Al$_{3}$Bi$_{2}$SbO$_{6}$ (space group C2/m) was studied in HSE, where its formation energy equals -1.90 eV/atom.

La$_{4}$SeO$_{3}$ (space group Pm$\bar{3}$m) was studied in LDA, where its formation energy equals -2.56 eV/atom.

Within r2SCAN+rVV10, distrontium titanate (space group Pbam) is found to have a formation energy of -3.26 eV/atom. In the lab, Sr2TiO4 (I4/mmm) shows a formation enthalpy of -3.387 eV/atom (298 K, Kubaschewski's thermochemical tables).

TiSnPtTe$_{6}$ (space group P3m1) was studied in rVV10, where its formation energy equals -0.34 eV/atom.

Cu$_{2}$SiSeTe$_{2}$ (space group Cmc2$_{1}$) was studied in r²SCAN, where its formation energy equals -0.16 eV/atom.

PbLa2TiO6 (space group P21/c) was studied in r2SCAN+rVV10 (remark: doubtful: it includes the strain energy of another functional's geometry), where its formation energy equals -3.13 eV/atom.

HfPSe (space group Immm) was studied in r2SCAN+SOC, where its formation energy equals -1.24 eV/atom.

RbFeSe$_{2}$ (space group I$\bar{4}$m2) was studied in SevenNet-0 (machine-learned potential) (remark: not the ground state), where its formation energy equals -0.56 eV/atom.